Simulation summary

Ni2GaSb (Pmn21), (100) surface, 3.7 Å film by GGA-PBE → electronic density of states near the Fermi level (within about 0.2 eV) 0.783 states/eV per atom
CuNi3 (Pm-3m, no. 221) by PET-OMat-S (machine-learned potential) → bulk modulus B0 192 GPa
WTeO6 (R-3), Nb substituting for W, under +1% of biaxial strain in the (0001) plane (on the ordered crystal's own axes), 1 in 4 by PET-OMAD-S (machine-learned potential) → ΔE_sub -0.28 eV
ScNbN2O (Cmmm, no. 65) by HSEsol → theoretical band-gap energy 2.12 eV
Ga3BAs4 (P-43m, no. 215), neutral H interstitial, supercell size: 32 atoms by PW91 → total magnetic moment per cell 0.985 Bohr magnetons, largest local spin magnetic moment μ_spin 0.260 Bohr magnetons
Ga3In2Sb5 (R3m, no. 160), (11-20) surface plane, 8.9 Å thick film by GGA-PBEsol → valence band maximum below the vacuum level 4.57 eV
Pb3Cd2S3Te2 (R3m, no. 160), (11-20) surface plane, 8.4 Å thick film by GGA-PBEsol → specific surface energy 0.28 J m⁻²
HfZrTiN3 (P3m1, no. 156), neutral C interstitial, 24-atom cell, chemical potentials of the pure elements by GGA-PBE (remark: doubtful: it includes the strain energy of another functional's geometry) → E_f 4.45 eV
HfNi4As2, (001) film, about 8 Å thick (on the ordered crystal's own axes), with Co for the outermost Ni by GGA-PBE → electronic density of states near the Fermi level (within about 0.2 eV) 1.035 states/eV per atom, degree of spin polarisation around EF -36.90 %, largest local spin magnetic moment μ_spin 1.335 Bohr magnetons
CdZn2O3 (P63mc, no. 186), neutral vacant O site (next to 1 Cd and 3 Zn), 36-atom cell, chemical potentials of the pure elements by GGA-PBEsol → E_f 3.35 eV
Ca2AgGa (Amm2, no. 38) by GGA-PBEsol → electronic density of states near the Fermi level (within about 0.2 eV) 0.817 states/eV per atom, average Fermi velocity 4.070 10⁵ m/s
Mg6SiSnGe (Imm2, no. 44) by HSE06 (remark: doubtful: the step to a band edge, which was taken from another method's bands, may not hold here) → theoretical smallest direct gap 0.623 eV
Ba2SnTiO6 (Fm-3m, no. 225), Ta incorporated on the Sn sublattice, sublattice concentration 1/4 by r²SCAN (remark: doubtful) → total magnetic moment per cell 0.332 Bohr magnetons, largest local spin magnetic moment μ_spin 0.090 Bohr magnetons
AlCu (P-1), Ag substituting for Cu (site 1 of 3), 20% Ag by GGA-PBEsol → electronic density of states near the Fermi level (within about 0.4 eV) 0.215 states/eV per atom
InGaS2 (P-3m1, no. 164), 2D sheet, 3-layer stack by HSEsol → theoretical smallest direct gap 2.193 eV
Pb3Se2Te (C2/m, no. 12), (010) surface plane, 13.4 Å thick film by GGA-PBE → valence band maximum below the vacuum level 4.72 eV
tungsten, (111) surface plane, 3.6 Å thick film by GGA-PBEsol → theoretical band-gap energy 0.00 eV [expt.: bulk W (Im-3m): band gap = 0 eV (a metal, no gap)]
ZrSiO4 (I-4m2), (100) surface, 5.6 Å film by GGA-PBE → electron affinity 2.89 eV
ferroelectric orthorhombic hafnium oxide by PBE0@PBE → theoretical band-gap energy 7.00 eV [expt.: HfO2 (phase not stated): band gap = 5.8 eV (approximate value)]
scandium tantalate (I-4m2, no. 119) by GGA-PBEsol → volume per atom 13.1 Å³/atom
Nb (Im-3m), (111) surface, 7.6 Å film by PET-MAD-S 1.6 (machine-learned potential) → specific surface energy 2.60 J m⁻² [expt.: Nb (Im-3m): mean surface energy = 2.21 J/m² (at melting point, in vacuum, zero creep)]
TiNbCN (P-6m2, no. 187), Mn incorporated on the Ti sublattice (next to 5 N), x_Mn = 11.1% by GGA-PBEsol → electronic density of states near the Fermi level (within about 0.4 eV) 0.456 states/eV per atom, degree of spin polarisation around EF -7.62 %, total magnetic moment per cell 3.049 Bohr magnetons, largest local spin magnetic moment μ_spin 2.779 Bohr magnetons
HfPt2SeS4Te (Cm, no. 8) by r2SCAN+D3(BJ) → mean nearest-neighbour (NN) distance of selenium for a coordination number of 3 2.518 angstrom, mean nearest-neighbour (NN) distance of sulfur for a coordination number of 3 2.443 angstrom
Zr3VN4 (Cmmm, no. 65) by GGA-PBEsol → ρ 7.141 g/cm^3, mean nearest-neighbour distance 2.207 angstrom, lattice parameter along the a axis 6.268 angstrom, lattice constant b 8.909 angstrom, lattice constant c 3.170 angstrom, mean nearest-neighbour (NN) distance of zirconium for a coordination number of 6 2.243 angstrom
InAuNiSn (P3m1, no. 156) by PET-OMat-S (machine-learned potential) → polycrystalline shear modulus in the Voigt-Reuss-Hill approximation 28.83 GPa, polycrystalline Young's modulus (Hill) 77.77 GPa, elastic constant C11 111.5 GPa, elastic constant C12 75.06 GPa, elastic constant C13 58.75 GPa, elastic constant C33 168.7 GPa
Hf2Ti2CN3 (R3m, no. 160), neutral vacant C site, 32-atom cell, chemical potentials of the pure elements by GGA-PBEsol → E_f 1.48 eV
SrAg4Au (P-6m2, no. 187) by PET-OMAD-S (machine-learned potential) → bulk modulus B0 79 GPa
Zr2TiSnS8 (C2/m, no. 12), neutral Sn on the S site (next to 1 Sn and 2 Zr), 24-atom cell, chemical potentials of the pure elements by GGA-PBE → E_f 0.80 eV
AuPdZn2 (Fm-3m, no. 225) by r²SCAN → formation enthalpy -0.41 eV per atom
gold, (001) surface plane, 4.1 Å thick film by GGA-PBEsol → specific surface energy 1.26 J m⁻² [expt.: Au (fcc, Fm-3m): mean surface energy = 1.4 J/m² (solid surface tension)]
silica (P1, no. 1), Ga incorporated on the Si sublattice (site 1 of 4), sublattice concentration 1/8 by GGA-PBEsol → lattice parameter along the a axis 4.936 angstrom, lattice constant b 7.163 angstrom, lattice constant c 7.136 angstrom, mean distance between the dopant and its 4 nearest neighbours 1.826 angstrom, volume change per atom 1.984 %
MgZn3S3Se (Cm) by GGA-PBEsol → formation enthalpy -0.90 eV per atom